Benchmark for Sb2(HPO3)3 (P-1)

Volume. Calculations give 13.59 Å³/atom with r2SCAN+rVV10 and 14.28 Å³/atom with r²SCAN. Measurements give 13.85 Å³/atom (diffraction).

Density. Calculations give 3.31 g/cm³ with r²SCAN and 3.47 g/cm³ with r2SCAN+rVV10. Measurements give 3.33 g/cm³ (triclinic, single crystal).